Relaxed structures from a DFT study of Ga on La's site in La2O3 (P-3m1)

They can include metastable forms and reference structures, such as a clean host or a free molecule. Learned potentials proposed many of the starting structures, and made any amorphous part.

A periodic cell (GaLa23O36), relaxed in r2SCAN with forces of up to 0.26 eV/Å left:
60
Lattice="7.8705 0 -6.1266 -3.9353 6.8161 -6.1266 3.9353 6.8161 6.1266" pbc="T T T"
O 5.931 5.775 -8.386
O 1.906 5.785 -8.32
O 3.938 9.085 -8.058
La 3.933 4.562 -7.633
La 5.912 7.908 -7.515
La 1.927 7.968 -7.515
O 5.678 3.623 -6.279
O 3.956 6.75 -6.112
O 7.838 6.675 -6.075
O -0.103 6.915 -6.077
O 5.95 10.272 -6.111
La -2.026 5.738 -4.65
La 4.022 2.292 -4.645
La 5.931 5.582 -4.621
La 1.953 5.666 -4.602
La -0.093 9.116 -4.623
La 3.934 9.084 -4.615
La 7.893 9.081 -4.604
La 5.974 12.57 -4.624
O 6.263 1.359 -4.034
O 7.888 4.121 -4.034
O -0.047 4.544 -3.997
O 5.899 7.927 -4.002
O 1.951 7.969 -4.002
O -2.339 8.147 -4.04
O 3.959 11.366 -4.003
Ga 7.873 2.271 -3.862
O 3.926 4.541 -3.931
O 7.879 11.353 -3.935
O 4.001 2.203 -2.257
O 9.746 5.656 -2.256
O -0.001 2.272 -2.175
O 1.927 5.695 -2.2
O 6.029 5.681 -2.19
O -0.06 8.98 -2.191
O 7.88 9.047 -2.201
O 3.937 9.089 -2.197
O 2.005 12.527 -2.204
La 1.971 1.181 -1.503
La -0.041 4.525 -1.501
La 3.955 4.54 -1.5
La 1.969 7.941 -1.541
La 9.877 7.925 -1.499
La 5.913 7.958 -1.541
La -0.009 11.348 -1.509
La 3.927 11.366 -1.539
La 7.906 4.569 -1.388
O 2.267 3.5 -0.153
O -0.065 13.329 -0.155
O 5.84 3.421 0.013
O 3.959 6.803 -0.047
O 1.943 10.215 -0.048
O 5.91 10.25 -0.044
O 8.007 6.857 0.052
La 1.95 5.594 1.478
La 5.894 5.7 1.522
La 3.93 9.087 1.484
O 1.988 7.905 2.131
O 5.928 7.995 2.127
O 3.939 4.552 2.194

A periodic cell (GaLa23O36, charge +2), relaxed in r2SCAN with forces of up to 0.18 eV/Å left:
60
Lattice="7.8705 0 -6.1266 -3.9353 6.8161 -6.1266 3.9353 6.8161 6.1266" pbc="T T T"
O 5.891 5.732 -8.353
O 1.878 5.858 -8.402
O 3.76 8.962 -8.432
La 3.871 4.59 -7.69
La 5.838 7.888 -7.547
La 1.925 7.935 -7.313
O 5.531 3.61 -6.231
O 2.016 3.502 -6.056
O 3.941 6.836 -6.149
O 7.766 6.753 -6.082
O -0.019 6.865 -6.064
O 2.015 10.206 -6.128
O 5.719 10.255 -6.085
O 7.789 0.088 -6.039
O 7.023 1.08 -5.191
La 3.857 2.392 -4.743
La 5.91 5.591 -4.637
La -1.978 5.677 -4.598
La 7.837 9.051 -4.6
La 5.792 12.43 -4.629
La 1.932 5.66 -4.495
La -0.043 9.118 -4.548
La 3.913 9.095 -4.5
O 7.973 4.12 -4.245
Ga 8.152 2.288 -4.128
O -2.122 8.084 -4.01
O 7.813 11.369 -4.04
O -0.048 4.547 -3.907
O 3.912 4.596 -3.887
O 5.859 7.912 -3.948
O 1.937 7.961 -3.898
O 3.859 11.369 -3.862
O 4.15 2.163 -2.375
O 6.057 5.646 -2.21
O 9.769 5.659 -2.169
O 7.817 9.076 -2.202
O -0.035 2.281 -2.131
O 1.918 5.673 -2.074
O -0.08 9.066 -2.07
O 3.929 9.095 -2.062
O 1.883 12.587 -2.04
La 2.042 1.284 -1.519
La 7.866 4.441 -1.49
La 3.991 4.519 -1.504
La 1.942 7.936 -1.458
La 5.888 7.91 -1.533
La 9.795 8 -1.49
La -0.03 11.32 -1.488
La 3.875 11.412 -1.462
La -0.057 4.525 -1.426
O 2.374 3.356 -0.152
O 3.975 6.723 0.036
O 1.949 10.279 0.01
O 7.948 6.874 0.156
La 2.007 5.645 1.504
La 3.892 9.112 1.53
La 5.87 5.758 1.583
O 1.942 7.919 2.127
O 5.879 8.036 2.165
O 3.945 4.547 2.267

A periodic cell (GaLa23O36, charge -2), relaxed in r2SCAN with forces of up to 0.18 eV/Å left:
60
Lattice="7.8705 0 -6.1266 -3.9353 6.8161 -6.1266 3.9353 6.8161 6.1266" pbc="T T T"
O 1.937 5.669 -8.302
O 5.948 5.77 -8.311
La 1.908 7.928 -7.675
La 3.957 4.548 -7.637
La 5.945 7.992 -7.639
O 3.91 9.086 -7.511
O 5.614 3.602 -6.243
O -0.072 6.851 -6.115
O 6.162 10.253 -6.085
O 3.945 6.571 -6.018
Ga 8.139 2.446 -4.878
La 3.958 9.052 -4.763
La 3.975 2.251 -4.585
La 5.889 5.584 -4.631
La 1.974 5.674 -4.638
La -1.979 5.802 -4.593
La 7.894 9.089 -4.613
La -0.011 9.18 -4.635
La 5.994 12.518 -4.62
O 1.989 7.978 -4.069
O 3.996 11.323 -4.086
O -0.033 4.556 -3.962
O 5.904 7.927 -4.043
O 5.847 1.095 -3.89
O 7.932 4.359 -3.901
O 3.905 4.506 -3.91
O -2.095 8.138 -3.932
O 7.942 11.358 -3.924
O 3.954 9.07 -2.272
O 0.006 2.298 -2.184
O 1.923 5.718 -2.226
O 5.943 5.691 -2.208
O 0.038 9.041 -2.216
O 7.879 9.039 -2.188
O 2.065 12.502 -2.228
O 3.899 2.253 -2.133
O 9.81 5.727 -2.112
La 2.007 7.962 -1.558
La 5.905 7.953 -1.553
La 3.949 11.303 -1.561
La 1.927 1.111 -1.485
La -0.002 4.556 -1.488
La 3.921 4.57 -1.498
La 7.87 4.585 -1.5
La 0.04 11.358 -1.493
La 9.875 8.004 -1.434
O 3.949 6.869 -0.061
O 2.033 10.152 -0.073
O 0.133 13.284 -0.109
O 2.209 3.657 -0.023
O 0.043 6.752 0.023
O 7.86 6.856 -0.018
O 5.833 10.207 -0.038
O 5.69 3.582 0.081
La 5.924 5.68 1.494
La 3.944 9.108 1.502
La 1.946 5.667 1.562
O 3.934 4.614 2.235
O 2.002 7.96 2.211
O 5.899 7.969 2.178

A periodic cell (GaLa23O36, charge -1, atomic moments summing to 0.7 μB), relaxed in r2SCAN with forces of up to 0.16 eV/Å left:
60
Lattice="7.8705 0 -6.1266 -3.9353 6.8161 -6.1266 3.9353 6.8161 6.1266" pbc="T T T"
O 1.919 5.745 -8.305
O 5.924 5.722 -8.334
O 3.936 9.09 -8.282
La 3.925 4.551 -7.631
La 5.878 7.942 -7.615
La 1.97 7.98 -7.616
O 5.625 3.634 -6.234
O 7.852 6.735 -6.082
O 3.923 6.836 -6.141
O -0.061 6.87 -6.08
O 1.987 10.22 -6.14
O 5.892 10.209 -6.137
La 4 2.293 -4.614
La 5.924 5.612 -4.61
La -2.015 5.724 -4.611
La 1.935 5.675 -4.585
La -0.068 9.1 -4.61
La 3.935 9.087 -4.613
La 7.889 9.063 -4.585
La 5.954 12.548 -4.611
Ga 7.871 2.272 -4.182
O 6.088 1.253 -3.994
O 7.882 4.334 -3.992
O -0.036 4.536 -3.954
O 5.901 7.937 -3.973
O -2.159 8.049 -3.992
O 1.957 7.959 -3.972
O 3.95 11.364 -3.975
O 3.909 4.562 -3.935
O 7.872 11.328 -3.934
O 3.962 2.234 -2.212
O 1.915 5.692 -2.169
O 5.985 5.693 -2.172
O 9.795 5.675 -2.209
O -0.029 9.013 -2.173
O 7.889 9.038 -2.171
O 3.937 9.088 -2.18
O 2.007 12.535 -2.173
O 0.002 2.271 -2.15
La 7.893 4.528 -1.488
La 3.949 4.551 -1.507
La 1.967 7.948 -1.524
La 5.91 7.954 -1.525
La 0.004 11.349 -1.504
La 3.937 11.365 -1.527
La 1.969 1.179 -1.45
La -0.037 4.52 -1.447
La 9.88 7.931 -1.447
O 2.306 3.535 -0.109
O -0.05 13.28 -0.107
O 3.97 6.825 -0.025
O 7.955 6.841 0.045
O 1.959 10.191 -0.026
O 5.88 10.25 -0.027
La 1.957 5.615 1.513
La 5.92 5.71 1.541
La 3.938 9.087 1.52
O 3.967 4.557 2.192
O 1.99 7.923 2.171
O 5.918 7.986 2.168

A periodic cell (GaLa23O36, charge +1, atomic moments summing to 0.9 μB), relaxed in r2SCAN with forces of up to 0.21 eV/Å left:
60
Lattice="7.8705 0 -6.1266 -3.9353 6.8161 -6.1266 3.9353 6.8161 6.1266" pbc="T T T"
O 5.913 5.786 -8.389
O 1.894 5.861 -8.339
O 3.783 9.01 -8.288
La 3.9 4.579 -7.662
La 5.82 7.93 -7.556
La 1.931 7.95 -7.291
O 5.632 3.744 -6.284
O 7.787 13.409 -6.224
O 2.032 3.489 -6.103
O 7.823 6.735 -6.061
O 3.968 6.835 -6.124
O -0.084 6.89 -6.067
O 5.785 10.255 -6.117
O 6.491 1.295 -4.791
La 4.004 2.334 -4.703
La 5.939 5.617 -4.63
La -2.023 5.708 -4.622
La -0.117 9.107 -4.567
La 7.889 9.056 -4.571
La 5.871 12.501 -4.601
La 1.953 5.634 -4.512
La 3.933 9.105 -4.513
O 7.942 4.128 -4.165
Ga 7.92 2.26 -4.057
O -2.277 8.12 -4.062
O -0.054 4.54 -3.953
O 1.933 7.958 -3.962
O 7.826 11.348 -3.968
O 3.932 4.552 -3.914
O 5.892 7.951 -3.94
O 3.916 11.366 -3.878
O 4.157 2.162 -2.346
O 6.031 5.666 -2.213
O 9.766 5.664 -2.215
O -0.001 2.271 -2.134
O 1.926 5.682 -2.119
O -0.089 9.04 -2.117
O 7.889 9.047 -2.145
O 3.926 9.086 -2.086
O 1.941 12.554 -2.121
La 2.047 1.243 -1.528
La -0.078 4.53 -1.462
La 3.991 4.523 -1.509
La 7.879 4.506 -1.451
La 1.941 7.94 -1.494
La 5.921 7.927 -1.51
La -0.017 11.331 -1.505
La 3.898 11.397 -1.484
La 9.871 7.949 -1.445
O 2.38 3.373 -0.186
O 5.911 3.434 0.018
O 3.981 6.749 0.02
O 1.92 10.257 -0.014
O 7.901 6.769 0.073
La 1.982 5.631 1.505
La 3.935 9.088 1.523
La 5.896 5.719 1.56
O 1.989 7.917 2.132
O 5.946 8.033 2.142
O 3.936 4.535 2.238

A periodic cell (GaLa23O36, charge +3, atomic moments summing to 0.9 μB), relaxed in r2SCAN with forces of up to 0.18 eV/Å left:
60
Lattice="7.8705 0 -6.1266 -3.9353 6.8161 -6.1266 3.9353 6.8161 6.1266" pbc="T T T"
O 1.906 5.84 -8.371
O 3.769 8.965 -8.423
O 5.899 5.721 -8.34
La 3.866 4.597 -7.689
La 5.846 7.885 -7.551
La 1.935 7.939 -7.295
O 5.578 3.589 -6.236
O 2.034 3.481 -6.052
O 3.954 6.823 -6.145
O 7.771 6.751 -6.08
O -0.003 6.86 -6.056
O 2.022 10.215 -6.121
O 5.736 10.281 -6.07
O 7.748 0.093 -6.007
O 6.998 1.109 -5.192
La 3.836 2.355 -4.711
La 5.92 5.644 -4.618
La -1.967 5.682 -4.588
La 7.85 9.064 -4.593
La 5.789 12.434 -4.62
La 1.943 5.663 -4.505
La -0.031 9.114 -4.543
La 3.92 9.111 -4.484
O 7.938 4.109 -4.283
Ga 8.149 2.287 -4.118
O -2.126 8.089 -4.036
O 7.817 11.381 -3.996
O -0.037 4.544 -3.911
O 3.935 4.58 -3.908
O 5.868 7.928 -3.934
O 1.949 7.965 -3.902
O 3.86 11.383 -3.842
O 4.147 2.157 -2.363
O 9.757 5.647 -2.185
O 6.05 5.655 -2.204
O 7.832 9.093 -2.186
O -0.035 2.276 -2.118
O 1.935 5.675 -2.099
O -0.077 9.057 -2.078
O 3.928 9.108 -2.044
O 1.876 12.59 -2.018
La 2.038 1.274 -1.506
La 7.861 4.442 -1.482
La 3.997 4.524 -1.516
La 1.947 7.936 -1.457
La 5.889 7.926 -1.513
La 9.79 7.968 -1.517
La -0.04 11.311 -1.493
La -0.019 4.534 -1.442
La 3.87 11.419 -1.448
O 2.366 3.4 -0.162
O 3.976 6.716 0.031
O 1.929 10.281 0.035
O 7.945 6.883 0.164
La 2.005 5.632 1.489
La 3.889 9.108 1.542
La 5.859 5.749 1.59
O 1.943 7.909 2.126
O 5.876 8.03 2.185
O 3.942 4.541 2.268

A periodic cell (GaLa23O36, charge -1, atomic moments summing to 0.7 μB), relaxed in r2SCAN:
60
Lattice="7.8705 0 -6.1266 -3.9353 6.8161 -6.1266 3.9353 6.8161 6.1266" pbc="T T T"
O 5.956 5.775 -8.358
O 1.915 5.777 -8.339
La 3.941 4.563 -7.636
La 5.916 7.945 -7.588
La 1.961 7.985 -7.587
O 3.95 9.106 -7.455
O 5.66 3.598 -6.254
O 3.961 6.581 -6.059
O 7.866 6.657 -6.069
O -0.128 6.934 -6.077
O 6.136 10.385 -6.059
La 3.946 9.102 -4.734
La 4.057 2.278 -4.624
La 5.913 5.599 -4.643
La 1.982 5.676 -4.627
La -1.995 5.791 -4.625
La 7.899 9.12 -4.629
La -0.069 9.165 -4.642
La 6.009 12.557 -4.646
Ga 7.889 2.294 -4.548
O 1.979 7.995 -4.059
O 5.895 7.957 -4.059
O 3.973 11.361 -4.066
O -0.033 4.56 -4.008
O 6.289 1.375 -3.91
O 7.894 4.139 -3.916
O 3.926 4.522 -3.92
O -2.321 8.181 -3.911
O 7.935 11.375 -3.914
O 3.989 2.216 -2.234
O 0.014 2.29 -2.232
O 1.926 5.725 -2.224
O 6.017 5.718 -2.204
O 9.776 5.7 -2.236
O -0.018 9.013 -2.204
O 7.885 9.049 -2.222
O 3.946 9.105 -2.249
O 2.036 12.551 -2.233
La 1.999 7.966 -1.572
La 5.905 7.99 -1.575
La 3.942 11.363 -1.575
La 1.968 1.183 -1.513
La -0.011 4.534 -1.508
La 3.948 4.57 -1.51
La 7.914 4.575 -1.467
La 9.883 7.968 -1.513
La 0.026 11.375 -1.51
O 2.251 3.575 -0.126
O 3.974 6.852 -0.086
O 1.984 10.216 -0.085
O 5.876 10.262 -0.098
O 0.01 13.342 -0.122
O 5.686 3.541 0.068
O 8.061 6.908 0.057
La 1.925 5.617 1.498
La 5.901 5.703 1.496
La 3.947 9.108 1.461
O 2.002 7.932 2.115
O 5.941 8.011 2.107
O 3.929 4.605 2.209

A periodic cell (GaLa23O36, charge -1, atomic moments summing to 0.7 μB), relaxed in r2SCAN with forces of up to 0.23 eV/Å left:
60
Lattice="7.8705 0 -6.1266 -3.9353 6.8161 -6.1266 3.9353 6.8161 6.1266" pbc="T T T"
O 5.944 5.768 -8.355
O 1.907 5.772 -8.334
O 3.942 9.104 -7.715
La 3.933 4.565 -7.642
La 1.962 7.992 -7.597
La 5.897 7.954 -7.591
O 5.636 3.602 -6.253
O 3.94 6.652 -6.074
O 7.868 6.67 -6.062
O -0.129 6.914 -6.067
O 6.068 10.337 -6.076
La 3.94 9.103 -4.711
La 4.033 2.287 -4.629
La 5.909 5.602 -4.639
La 1.962 5.685 -4.625
La -2.003 5.781 -4.626
La 7.892 9.106 -4.625
La -0.077 9.151 -4.638
La 5.99 12.56 -4.638
Ga 7.876 2.284 -4.507
O 5.891 7.954 -4.05
O 3.963 11.367 -4.05
O -0.04 4.559 -3.996
O 1.967 7.995 -4.045
O 6.249 1.352 -3.943
O 7.88 4.155 -3.943
O 3.913 4.538 -3.927
O -2.303 8.166 -3.941
O 7.911 11.368 -3.927
O 3.94 9.105 -2.256
O 3.976 2.223 -2.232
O 0.003 2.291 -2.213
O 1.919 5.724 -2.221
O 6.007 5.713 -2.207
O 9.767 5.696 -2.229
O -0.025 9.015 -2.203
O 7.881 9.053 -2.223
O 2.02 12.548 -2.223
La 1.989 7.966 -1.567
La 5.905 7.984 -1.569
La 3.927 11.367 -1.569
La 1.957 1.185 -1.499
La -0.015 4.534 -1.494
La 3.943 4.568 -1.516
La 7.899 4.556 -1.466
La 9.875 7.967 -1.497
La 0.008 11.374 -1.513
O 2.255 3.575 -0.129
O 3.969 6.857 -0.08
O 1.979 10.21 -0.08
O 5.876 10.252 -0.082
O -0.004 13.334 -0.122
O 5.747 3.515 0.048
O 8.016 6.91 0.06
La 1.921 5.616 1.501
La 5.901 5.713 1.501
La 3.94 9.106 1.474
O 1.994 7.931 2.128
O 5.927 8.009 2.128
O 3.933 4.594 2.201

A periodic cell (GaLa23O36, charge -2), relaxed in r2SCAN with forces of up to 0.12 eV/Å left:
60
Lattice="7.8705 0 -6.1266 -3.9353 6.8161 -6.1266 3.9353 6.8161 6.1266" pbc="T T T"
O 1.9 5.644 -8.288
O 5.906 5.754 -8.305
La 1.857 7.903 -7.656
La 3.913 4.527 -7.617
La 5.899 7.973 -7.615
O 3.86 9.055 -7.459
O 5.571 3.573 -6.228
O 7.874 6.731 -6.092
O -0.103 6.828 -6.094
O 6.126 10.217 -6.075
O 3.912 6.535 -5.994
Ga 8.186 2.481 -4.912
La 3.928 9.018 -4.752
La 3.929 2.231 -4.573
La 1.939 5.643 -4.621
La 5.856 5.551 -4.619
La -2.019 5.786 -4.589
La 7.862 9.063 -4.598
La -0.042 9.151 -4.622
La 5.951 12.494 -4.608
O 3.962 11.291 -4.076
O 1.958 7.947 -4.047
O 5.875 7.892 -4.021
O 5.782 1.06 -3.867
O 7.916 4.317 -3.881
O -0.079 4.539 -3.947
O 3.873 4.483 -3.881
O -2.154 8.142 -3.918
O 7.905 11.336 -3.908
O -0.03 2.277 -2.183
O 1.882 5.681 -2.203
O 5.912 5.653 -2.192
O 0 9.009 -2.202
O 3.924 9.041 -2.245
O 7.843 9.018 -2.172
O 2.03 12.474 -2.217
O 3.851 2.233 -2.112
O 9.777 5.71 -2.087
La 1.885 1.079 -1.472
La -0.051 4.534 -1.477
La 3.882 4.542 -1.475
La 7.847 4.554 -1.474
La 1.971 7.928 -1.541
La 5.88 7.92 -1.534
La 0.005 11.328 -1.471
La 3.911 11.28 -1.547
La 9.843 7.991 -1.402
O 1.994 10.127 -0.061
O 0.105 13.263 -0.099
O 2.149 3.608 0.038
O 3.906 6.831 -0.042
O 7.817 6.825 -0.006
O 5.795 10.19 -0.014
O 5.644 3.556 0.102
La 5.889 5.653 1.508
La 3.898 9.088 1.518
La 1.922 5.651 1.584
O 1.963 7.936 2.234
O 5.856 7.942 2.191
O 3.901 4.587 2.264

A periodic cell (GaLa23O36, charge -2), relaxed in r2SCAN with forces of up to 0.13 eV/Å left:
60
Lattice="7.8705 0 -6.1266 -3.9353 6.8161 -6.1266 3.9353 6.8161 6.1266" pbc="T T T"
O 1.915 5.698 -8.344
O 5.948 5.716 -8.29
La 3.924 4.536 -7.636
La 1.947 7.932 -7.65
La 5.929 7.948 -7.637
O 3.932 9.097 -7.536
O 5.566 3.528 -6.236
O 3.885 6.582 -6.069
O -0.083 6.835 -6.113
O 6.139 10.303 -6.068
Ga 7.912 2.232 -4.851
La 3.93 9.083 -4.773
La 4.016 2.243 -4.606
La 5.883 5.587 -4.643
La 1.959 5.671 -4.637
La -1.982 5.756 -4.598
La 7.876 9.085 -4.636
La -0.065 9.155 -4.648
La 5.995 12.517 -4.648
O 5.872 7.928 -4.077
O 1.962 7.982 -4.072
O 3.97 11.341 -4.085
O -0.028 4.532 -3.955
O 6.056 1.197 -3.918
O 7.868 4.409 -3.908
O 3.9 4.502 -3.923
O -2.14 8.062 -3.918
O 7.925 11.348 -3.914
O 3.931 9.086 -2.287
O 3.942 2.219 -2.175
O 0.003 2.27 -2.2
O 1.92 5.715 -2.226
O 5.936 5.712 -2.209
O 9.806 5.71 -2.156
O 0.003 9.035 -2.219
O 7.854 9.029 -2.228
O 2.031 12.517 -2.238
La 1.989 7.956 -1.569
La 5.879 7.972 -1.57
La 3.93 11.329 -1.575
La 1.944 1.128 -1.491
La 0.016 4.517 -1.474
La 3.928 4.555 -1.512
La 7.87 4.584 -1.523
La 9.847 7.988 -1.48
La 0.022 11.356 -1.51
O 2.24 3.627 -0.097
O 3.96 6.883 -0.074
O 2.012 10.171 -0.079
O 5.824 10.216 -0.08
O 0.084 13.283 -0.089
O 0.029 6.749 0.005
O 7.92 6.876 0.005
O 5.707 3.556 0.067
La 1.914 5.633 1.53
La 5.902 5.685 1.482
La 3.934 9.088 1.489
O 3.92 4.593 2.212
O 1.986 7.938 2.171
O 5.911 7.979 2.158

A periodic cell (GaLa23O36, charge -2), relaxed in r2SCAN with forces of up to 0.18 eV/Å left:
60
Lattice="7.8705 0 -6.1266 -3.9353 6.8161 -6.1266 3.9353 6.8161 6.1266" pbc="T T T"
O 3.937 9.092 -8.363
O 1.946 5.686 -8.307
O 5.924 5.68 -8.286
La 1.986 7.959 -7.697
La 5.891 7.964 -7.697
La 3.929 4.531 -7.637
O 5.585 3.599 -6.203
O 3.903 6.851 -6.155
O 5.893 10.183 -6.152
O -0.014 6.794 -6.121
La 3.936 9.089 -4.661
La 3.967 2.28 -4.595
La 5.891 5.64 -4.627
La -1.985 5.698 -4.596
La 1.923 5.692 -4.601
La 7.88 9.046 -4.601
La -0.03 9.114 -4.624
La 5.946 12.504 -4.625
Ga 7.867 2.272 -4.484
O 5.861 1.102 -3.968
O 7.865 4.612 -3.964
O -1.911 7.921 -3.964
O 5.896 7.941 -3.982
O 1.965 7.963 -3.98
O 3.949 11.358 -3.981
O -0.016 4.524 -3.915
O 3.884 4.566 -3.94
O 7.881 11.305 -3.938
O 3.926 2.253 -2.161
O 1.909 5.703 -2.169
O 5.916 5.699 -2.177
O 9.833 5.697 -2.157
O 7.877 9.029 -2.169
O 0.011 9.065 -2.178
O 3.936 9.087 -2.211
O 2.02 12.533 -2.175
O -0.002 2.267 -2.119
La 7.867 4.53 -1.567
La 3.925 4.558 -1.515
La 5.891 7.948 -1.527
La 1.973 7.963 -1.525
La 0.022 11.361 -1.51
La 3.949 11.353 -1.527
La 1.955 1.156 -1.423
La -0.015 4.519 -1.421
La 9.861 7.952 -1.418
O 2.293 3.585 -0.08
O 0 13.264 -0.078
O 5.946 3.417 -0.027
O 0.026 6.813 0.006
O 7.863 6.84 0.009
O 3.965 6.863 -0.009
O 1.997 10.172 -0.012
O 5.846 10.225 -0.014
La 1.966 5.651 1.533
La 5.94 5.709 1.524
La 3.936 9.085 1.537
O 3.985 4.575 2.188
O 1.988 7.946 2.213
O 5.9 7.973 2.206

A periodic cell (GaLa47O72), relaxed in r2SCAN:
120
Lattice="-11.8058 -6.8161 0 0 -13.6322 0 -7.8705 0 12.2532" pbc="T T T"
O -5.922 -17.027 0.013
O -7.87 -13.646 0.004
O -9.852 -10.219 0.005
O -5.893 -10.217 0.006
O -3.938 -6.838 0.014
O -1.948 -3.402 0.014
O -11.819 -13.773 0.091
O -3.809 -13.573 0.091
O -7.988 -6.736 0.09
La -9.853 -14.857 1.508
La -5.889 -14.762 1.523
La -11.807 -11.378 1.523
La -7.872 -11.361 1.506
La -3.852 -11.33 1.508
La -1.958 -8.042 1.503
La -9.908 -7.897 1.51
La -5.917 -7.944 1.522
La -7.952 -4.508 1.504
La -3.937 -4.544 1.508
La -1.896 -1.085 1.501
O -11.8 -16.31 2.114
O -1.619 -12.29 2.113
O -10.191 -5.483 2.114
O -7.852 -15.889 2.224
O -9.836 -12.538 2.151
O -5.87 -12.474 2.151
O -11.803 -9.114 2.223
O -7.908 -9.07 2.152
O -3.959 -9.081 2.223
O -5.933 -5.66 2.155
O -1.972 -5.716 2.157
O -3.903 -2.258 2.155
Ga -11.805 -18.177 2.276
O -13.715 -14.804 3.937
O -9.894 -14.803 3.938
O -7.872 -11.361 3.935
O -3.88 -11.391 3.938
O -13.774 -7.884 3.936
O -9.842 -7.888 3.939
O -7.932 -4.578 3.938
O -3.937 -4.545 3.941
O -5.888 -14.757 3.962
O -11.806 -11.38 3.962
O -5.921 -7.944 3.961
O -11.806 -18.178 4.21
La -7.866 -15.908 4.636
La -13.78 -12.513 4.596
La -9.832 -12.512 4.595
La -5.894 -12.482 4.596
La -11.812 -9.092 4.637
La -7.888 -9.088 4.596
La -3.936 -9.083 4.635
La -5.916 -5.668 4.594
La -3.921 -2.268 4.594
La -13.797 -19.324 4.736
La -11.805 -15.881 4.737
La -9.818 -5.695 4.74
O -15.727 -20.433 6.134
O -11.8 -13.653 6.135
O -7.887 -13.642 6.097
O -13.78 -10.202 6.088
O -9.84 -10.208 6.098
O -5.888 -10.233 6.097
O -7.891 -6.813 6.134
O -3.914 -6.824 6.088
O -5.921 -3.426 6.09
O -13.812 -17.016 6.155
O -11.812 -6.863 6.157
O -9.797 -3.388 6.156
La -15.741 -11.361 7.623
La -7.869 -11.361 7.649
La -5.894 -1.118 7.649
La -15.757 -18.167 7.668
La -13.78 -14.76 7.668
La -9.823 -14.761 7.669
La -11.796 -11.379 7.651
La -13.779 -7.961 7.671
La -9.84 -7.971 7.668
La -5.925 -7.954 7.651
La -11.806 -4.545 7.666
La -7.862 -4.545 7.668
O -15.75 -15.885 8.297
O -11.806 -15.917 8.287
O -13.785 -12.482 8.289
O -9.817 -12.483 8.311
O -5.925 -12.486 8.31
O -15.749 -9.106 8.289
O -11.82 -9.106 8.299
O -7.871 -9.115 8.311
O -13.765 -5.674 8.289
O -9.849 -5.675 8.287
O -5.884 -5.678 8.288
O -7.849 -2.277 8.298
O -15.738 -18.203 10.065
O -9.864 -14.759 10.065
O -17.747 -14.749 10.069
O -13.712 -14.732 10.109
O -15.742 -11.36 10.095
O -11.805 -11.402 10.07
O -7.871 -11.361 10.142
O -17.674 -7.931 10.069
O -13.837 -7.917 10.11
O -9.818 -7.936 10.065
O -7.87 -4.617 10.108
O -11.807 -4.544 10.107
La -17.723 -19.295 10.809
La -15.745 -15.896 10.754
La -11.78 -15.902 10.759
La -17.689 -12.518 10.754
La -13.766 -12.469 10.754
La -9.815 -12.494 10.81
La -15.769 -9.095 10.755
La -11.812 -9.094 10.755
La -7.879 -9.11 10.811
La -13.79 -5.659 10.76
La -9.85 -5.704 10.758
La -7.862 -2.275 10.753
O -17.43 -16.895 12.154
O -10.103 -10.055 12.153
O -7.884 -0.314 12.153
